1. BiO4Sc [P2/c]: DFT-HSE06 calculated band gap E_g 2.60 eV
2. Mg2MoO5 [C2/m]: DFT-r2SCAN calculated band gap E_g 3.21 eV
3. BeHgTe2 [I-42d]: HSEsol calculated band gap E_g 1.94 eV
4. Cu2InBS4 [I-4]: an optimally tuned hybrid with spin-orbit coupling calculated band gap E_g 2.57 eV
5. BiGa7Mg4N16Sn4 [I-4]: r²SCANh calculated band gap E_g 0.53 eV
6. In3GaSb4 [P-43m]: HSE06 with spin-orbit coupling calculated band gap E_g 0.15 eV
7. In31S16Te32Y [Cm]: HSEsol calculated band gap E_g 1.87 eV
8. As4Be8P12Si7Zr [P1]: DFT-HSE06 calculated band gap E_g 1.73 eV
9. LiO2Sb [C2/c]: DFT-HSE06 calculated band gap E_g 2.93 eV
10. Ga7Gd24O48Sc [Cm]: DFT-HSE06 calculated band gap E_g 5.29 eV
11. Ag7ZnCr8Hf8S32 [Fmm2]: DFT-HSE06 calculated band gap E_g 0.00 eV
12. X1-Gd2O5Si: DFT-r2SCAN calculated band gap E_g 4.76 eV [measured: band gap = 5.95 eV (monoclinic, single crystal)]
13. ZrGe2O6 [P-31m]: DFT-r2SCAN calculated band gap E_g 4.15 eV
14. perovskite NdO3V: DFT-HSE06 (remark: 4f levels left out) calculated band gap E_g 2.79 eV
15. Rh6Ti5V [P4/mmm]: DFT-r2SCAN calculated band gap E_g 0.00 eV
16. F5InMg [C2/c]: DFT-HSE06 calculated band gap E_g 6.93 eV
17. Ca5MgO6 [C2/m]: DFT-HSE06 calculated band gap E_g 5.58 eV
18. AlCuP2Se6 [R3]: HSE06+D3 calculated band gap E_g 2.19 eV
19. ordered BeGe0.5Si0.5N2 [I-4]: DFT-HSE06 calculated band gap E_g 4.72 eV
20. Cl4K2Mg [I4/mmm]: DFT-HSE06 calculated band gap E_g 6.38 eV
21. ordered MgTe0.5Se0.5 [R3m]: DFT-HSE06 calculated band gap E_g 2.63 eV
22. Bi11F36Ga [C2], spin polarisation off: r²SCAN0 calculated band gap E_g 7.38 eV
23. BeCd3S4 [I-42m]: DD-RSH-CAM with spin-orbit coupling calculated band gap E_g 3.25 eV
24. M-O4TaY [C2/c]: DFT-r2SCAN calculated band gap E_g 4.65 eV [measured: optical gap = 5.0 eV (single crystal, absorption edge from Tauc plots of polarized transmittance)]
25. Cu10MgSr [Pmmm]: DFT-r2SCAN calculated band gap E_g 0.00 eV
26. C3Mo2Ti2 [R-3m]: DFT-r2SCAN calculated band gap E_g 0.00 eV
27. NaLi2ScBr6 [C2]: r²SCAN+rVV10 calculated band gap E_g 3.63 eV
28. fergusonite NbO4Y [C2/c]: DD-r²SCANH with spin-orbit coupling calculated band gap E_g 6.11 eV [measured: band gap = 4.4 eV (transmittance)]
29. Ruddlesden-Popper Ba2O4Zr: DFT-HSE06 calculated band gap E_g 4.60 eV
30. ZrNBr [R-3m]: DFT-HSE06 calculated band gap E_g 2.35 eV
31. AsCu2KS3 [P-1]: DD-RSH-CAM with spin-orbit coupling calculated band gap E_g 2.72 eV
32. Ba4Cu40OP16 [P1], spin polarisation off: DFT-r2SCAN calculated band gap E_g 0.00 eV